DFT results

PBEsol predicts that fergusonite yttrium orthoniobate (C2/c) has a lattice constant a of 6.998 Å, a lattice constant b of 10.91 Å, a lattice constant c of 5.057 Å, a density of 5.632 g/cm³, a mean distance to the nearest neighbour of 1.951 Å and a β of the conventional cell of 131.3 °. When it is measured, a = 7.645, b = 10.999, c = 5.317 Å (structure refinement by Weitzel & Schröcke, on the paper's own axes) and the density is 5.57 g/cm³ (β-fergusonite, calculated from cell).
PBEsol predicts that TiHfPbSrO6 (Pmm2) (-3.6% uniaxial strain along [100]) has a lattice constant a of 5.416 Å, a lattice constant b of 5.685 Å, a lattice constant c of 4.219 Å, a density of 7.889 g/cm³, a mean distance to the nearest neighbour of 2.043 Å and a shortest distance from Sr to its first shell of neighbours of 2.593 Å.
PBEsol gives La3Ga2Al2Cl (lanthanum gallium aluminum chloride) (Cm) a lattice constant a of 11.31 Å, a lattice constant b of 11.54 Å, a lattice constant c of 8.071 Å, a density of 5.690 g/cm³, a mean distance to the nearest neighbour of 2.773 Å and a β of the conventional cell of 134.3 °.
rev-vdW-DF2 predicts that Ge3Sn2C3 (P3m1) (+1.2% uniaxial strain along [0001]) has a lattice constant a of 3.002 Å, a lattice constant c of 16.99 Å, a density of 6.153 g/cm³, a mean distance to the nearest neighbour of 2.067 Å, a shortest distance from Sn to its first shell of neighbours of 2.221 Å and a longest distance from Sn to its first shell of neighbours of 3.002 Å.
PBEsol predicts that ZnGeN2 (zinc germanium dinitride) (R3m) has a lattice constant a of 3.181 Å, a lattice constant c of 15.75 Å, a density of 5.992 g/cm³ and a mean distance to the nearest neighbour of 1.873 Å.
PBEsol gives CdZnO2 (P3m1) (at 5 GPa) a lattice constant a of 3.319 Å, a lattice constant c of 16.78 Å, a density of 6.531 g/cm³, a mean distance to the nearest neighbour of 2.022 Å, a shortest distance from Zn to its first shell of neighbours of 1.916 Å and a longest distance from Zn to its first shell of neighbours of 1.998 Å.
PBE predicts that HgMnTe2 (mercury manganese telluride) (P-4m2) (+0.75% biaxial strain in the (001) plane) has a lattice constant a of 4.604 Å, a lattice constant c of 6.349 Å, a density of 6.301 g/cm³, a mean distance to the nearest neighbour of 2.758 Å, a shortest distance from Te to its first shell of neighbours of 2.717 Å and a longest distance from Te to its first shell of neighbours of 2.881 Å.
LDA gives HfVNb2N4 (P2/m) (-0.8% biaxial strain in the (100) plane) a lattice constant a of 5.290 Å, a lattice constant b of 3.034 Å, a lattice constant c of 5.282 Å, a density of 9.775 g/cm³, a mean distance to the nearest neighbour of 2.127 Å and a shortest distance from Hf to its first shell of neighbours of 2.155 Å.
PBEsol predicts that K2NiF4 (I4/mmm) has a lattice constant a of 4.005 Å, a lattice constant c of 12.94 Å, a density of 3.405 g/cm³, a mean distance to the nearest neighbour of 2.172 Å, a shortest distance from F to its first shell of neighbours of 1.996 Å and a longest distance from F to its first shell of neighbours of 2.003 Å. In the lab, it shows a = 4.006, c = 13.076 Å (K2NiF4 type, 298 K).
PBEsol predicts that RuSbS (P21/c) (+1.5% uniaxial strain along [010]) has a lattice constant a of 6.152 Å, a lattice constant b of 6.199 Å, a lattice constant c of 6.160 Å, a density of 7.749 g/cm³, a mean distance to the nearest neighbour of 2.407 Å and a shortest distance from Ru to its first shell of neighbours of 2.313 Å. Experiment gives unstrained RuSbS (arsenopyrite type, P21/c) a density of 7.76 g/cm³ (298 K, X-ray density).
r2SCAN predicts that GeSiO4 (Fmmm) (at 4 GPa) has a lattice constant a of 5.364 Å, a lattice constant b of 12.64 Å, a lattice constant c of 13.22 Å, a density of 2.440 g/cm³, a mean distance to the nearest neighbour of 1.628 Å and a shortest distance from O to its first shell of neighbours of 1.597 Å.
r2SCAN predicts that Pb3Hf2SnO9 (lead hafnium tin oxide) (P4/mmm) (at 3 GPa) has a lattice constant a of 4.092 Å, a lattice constant c of 12.21 Å, a density of 10.08 g/cm³, a mean distance to the nearest neighbour of 2.204 Å and a mean distance from the Hf site to its 6 nearest neighbours of 2.046 Å.
PBE gives 24R-zinc monosulfide (R3m) a lattice constant a of 3.849 Å, a lattice constant c of 75.52 Å, a density of 4.007 g/cm³, a mean distance to the nearest neighbour of 2.358 Å, a shortest distance from S to its first shell of neighbours of 2.357 Å and a longest distance from S to its first shell of neighbours of 2.362 Å. In experiments on it, a = 3.82, c = 65.52 Å (21R, hexagonal axes). In experiments on ZnS (wurtzite, P63mc), the density is 4.1 g/cm³ (synthetic).
PBEsol predicts that InScN2 (P3m1) (-1% biaxial strain in the (0001) plane) has a lattice constant a of 3.500 Å, a lattice constant c of 5.531 Å, a density of 5.314 g/cm³, a mean distance to the nearest neighbour of 2.105 Å, a shortest distance from N to its first shell of neighbours of 2.092 Å and a longest distance from N to its first shell of neighbours of 2.174 Å.
PBE gives YF3 (yttrium(III) fluoride) (Pm-3m) a lattice constant a of 4.365 Å, a density of 2.913 g/cm³ and a mean distance to the nearest neighbour of 2.182 Å. In experiments on YF3 (Pnma), the density is 5.07 g/cm³.
r2SCAN predicts that B1 lithium chloride (at 6 GPa) has a lattice constant a of 4.883 Å, a density of 2.418 g/cm³, a mean distance to the nearest neighbour of 2.442 Å, a shortest distance from Li to its first shell of neighbours of 2.442 Å, a longest distance from Li to its first shell of neighbours of 2.442 Å and a change in volume of -11.77 %. Measurements on LiCl (Fm-3m) at ambient pressure find a density of 2.1 g/cm³ (given as relative density). Measurements on LiCl (cF8, Fm-3m) at ambient pressure find a = 5.13 Å.
PBE gives Al4B3P7 (Cm) (-0.5% biaxial strain in the (001) plane) a lattice constant a of 15.84 Å, a lattice constant b of 3.535 Å, a lattice constant c of 8.867 Å, a density of 2.582 g/cm³, a mean distance to the nearest neighbour of 2.111 Å and a shortest distance from Al to its first shell of neighbours of 2.289 Å.
PBE gives 2H-copper(I) gallium oxide (+1% biaxial strain in the (0001) plane) a lattice constant a of 3.052 Å, a lattice constant c of 11.52 Å, a density of 5.906 g/cm³, a mean distance to the nearest neighbour of 1.911 Å, a shortest distance from Ga to its first shell of neighbours of 2.030 Å and a longest distance from Ga to its first shell of neighbours of 2.030 Å. As measured, unstrained CuGaO2 (R-3m) has a density of 6.034 g/cm³ (X-ray).
PBEsol predicts that NbPF (Cmmm) (-3.6% uniaxial strain along [010]) has a lattice constant a of 7.681 Å, a lattice constant b of 8.881 Å, a lattice constant c of 2.747 Å, a density of 5.064 g/cm³, a mean distance to the nearest neighbour of 2.248 Å and a shortest distance from Nb to its first shell of neighbours of 2.166 Å.
PBE predicts that hexagonal lanthanum oxysulphide has a lattice constant a of 4.063 Å, a lattice constant c of 6.962 Å, a density of 5.703 g/cm³ and a mean distance to the nearest neighbour of 2.549 Å. When it is measured, a = 4.04, c = 6.89 Å (Ce2O2S type) and the density is 5.87 g/cm³ (293 K).
PBEsol gives GeSc2Se2Te2 (I-4m2) (at 4 GPa) a lattice constant a of 5.482 Å, a lattice constant c of 11.17 Å, a density of 5.698 g/cm³, a mean distance to the nearest neighbour of 2.730 Å, a shortest distance from Sc to its first shell of neighbours of 2.716 Å and a longest distance from Sc to its first shell of neighbours of 2.769 Å.
r2SCAN predicts that ZrWC2 (zirconium tungsten carbide) (Pmm2) (-2% uniaxial strain along [001]) has a lattice constant a of 2.878 Å, a lattice constant b of 3.091 Å, a lattice constant c of 5.285 Å, a density of 10.56 g/cm³, a mean distance to the nearest neighbour of 2.218 Å and a shortest distance from Zr to its first shell of neighbours of 2.331 Å.
PBEsol predicts that BiSb3SeTe5 (Imm2) has a lattice constant a of 4.368 Å, a lattice constant b of 6.247 Å, a lattice constant c of 22.12 Å, a density of 7.104 g/cm³, a mean distance to the nearest neighbour of 3.057 Å and a shortest distance from Bi to its first shell of neighbours of 3.123 Å.
PBEsol gives Sc4InN5 (C2/m) (-1% uniaxial strain along [010]) a lattice constant a of 10.55 Å, a lattice constant b of 3.162 Å, a lattice constant c of 7.805 Å, a density of 5.330 g/cm³, a mean distance to the nearest neighbour of 2.206 Å and a shortest distance from In to its first shell of neighbours of 2.299 Å.